PBEsol predicts that Cd2MgS2Te (I-4m2, no. 119) (remark: doubtful) has an ε∞ (isotropic average) of 6.550 and a static refractive index n(0) averaged over directions of 2.559. mBEEF predicts that Sn2Se3 (R-3m) has a DOS within ~0.2 eV of EF of 0.306 states/eV per atom. PBEsol gives ordered Mg0.4Cd0.2Zn0.4O (R-3m, no. 166) (uniaxially strained by +1.5% along [1-100], zero transverse strain) a computed Eg of 1.36 eV. LDA gives monoclinic gallium(III) selenide (+4.5% (010) biaxial strain) a volume per atom of 25.2 Å³/atom. When unstrained Ga2Se3 (Cc) is measured, the volume is 24.56 Å³/atom (diffraction). HSE06 gives Sn5SSe2Te2 (R3m) a computed smallest valence-to-conduction band gap at the same k-point of 0.368 eV. PBEsol predicts that In2Au3Sb5 (R3m, no. 160) has a volume per atom of 30.7 Å³/atom. PET-OMAD-S (machine-learned potential) predicts that chalcopyrite CdSnSb2 has a B0 of 45 GPa. SevenNet-0 (machine-learned potential) gives Ni2Ga2Si (C2/m, no. 12) a max. Γ phonon freq. (computed cell) of 357.4 cm^-1. r2SCAN predicts that 2H-ScCuO2 (P63/mmc) (at 5 GPa) has a relative volume change of -3.240 %. PBEsol predicts that SnPb2SSeTe (Amm2, no. 38) (remark: doubtful: the cell and its end members may not have kept one structure) has an energy of mixing ΔE_mix (reference states: Pb3SSeTe and Sn3SSeTe, both in space group I4mm) of -3.685 meV/atom. PET-OMat-S (machine-learned potential) predicts that La2Cr2O3Se2 (I4/mmm, no. 139) (remark: not the ground state) has a single-crystal elastic constant C44 of 4.79 GPa and a ν_VRH of 0.363. PBEsol gives In2SSe2 (I4_1md, no. 109) a lowest optical phonon frequency at Γ (imaginary shown as negative) of 35.10 cm^-1, an ε∞ (isotropic average) of 5.468 and a static refractive index n(0) averaged over directions of 2.338. r2SCAN predicts that RbYTe2 (P6_3/mmc, no. 194) has a volume per atom of 37.6 Å³/atom. HLE17 predicts that beta-ZrSi (Cmcm) (+1.2% uniaxial strain along [010]) has a DOS within ~0.2 eV of EF of 0.307 states/eV per atom and a mean Fermi speed of 4.552 10⁵ m/s. r2SCAN gives Ni2Ag3 (R-3m) (on the lattice of Pt2Ag3) a DOS within ~0.2 eV of EF of 0.767 states/eV per atom, a spin polarization near the Fermi level of -63.59 % and a maximum local spin moment of 0.927 μB. MACE-MPA-0 (machine-learned potential) gives Au3C (R-3m, no. 166) a B0 of 95 GPa. HISS predicts that AgCuGa2S2Te2 (C2) has a computed Eg of 1.88 eV. PBEsol gives RhPtAl2 (Fm-3m, no. 225) a lowest optical phonon frequency at Γ (imaginary shown as negative) of 125.6 cm^-1. HSE06 predicts that ordered Mg0.25Cd0.25Zn0.5Te (Amm2, no. 38) has a computed smallest valence-to-conduction band gap at the same k-point of 2.086 eV. r2SCAN predicts that 3R-LaCuO2 (under uniaxial strain of +2% in the [11-20] direction) (remark: without LO-TO splitting) has a highest Γ-point phonon frequency of 651 cm^-1. Measurements on unstrained LaCuO2 (3-layer polytype, R-3m) find a highest zone-centre phonon of 652 cm⁻¹ (powder, Raman). vdW-DF-cx predicts that Zr2IClBr4 (Pm) has a DOS within ~0.4 eV of EF of 0.587 states/eV per atom and a max. Γ phonon freq. (computed cell) of 306.4 cm^-1. MACE-MPA-0+D3(BJ) (machine-learned potential) predicts that chalcopyrite zinc silicon phosphide (+1.5% (001) biaxial strain) has a volume per atom of 19.2 Å³/atom. HSE06 gives ordered SrMgSi0.25Ge0.75 (Pm, no. 6) a volume per atom of 25.7 Å³/atom. r2SCAN predicts that Hf2MoPt (P4/mmm) has a DOS within ~0.2 eV of EF of 0.668 states/eV per atom, a mean Fermi speed of 4.260 10⁵ m/s, a ħω_p (directional average) of 4.955 eV, an intraband plasma energy for polarisation parallel to the basal plane of 5.296 eV, a ħω_p,c of 4.191 eV and a direction-averaged ρλ of 11.60 10⁻¹⁶ Ω m².